Task: estimate the BEEF-vdW result for D022-TiNi3.
Answer: volume 12 Å³/atom
Measurements on TiNi3 (P63/mmc) find a volume of 11.67 Å³/atom (diffraction).

Q: What does LDA give for Sc2CF2 [R-3m, No. 166] (shear strain of +1.5% between the [11-20] and [0001] directions) (remark: doubtful)?
A: The mean electron effective mass is 0.62 m_e.

Task: estimate the PBEsol+DMFT result for 1T-MoS2 [P-3m1] (at 2 GPa).
Answer: calculated band gap 0.0 eV

Task: estimate the r²SCAN result for MgHgZn3S5 [Imm2, No. 44].
Answer: formation energy -0.9 eV/atom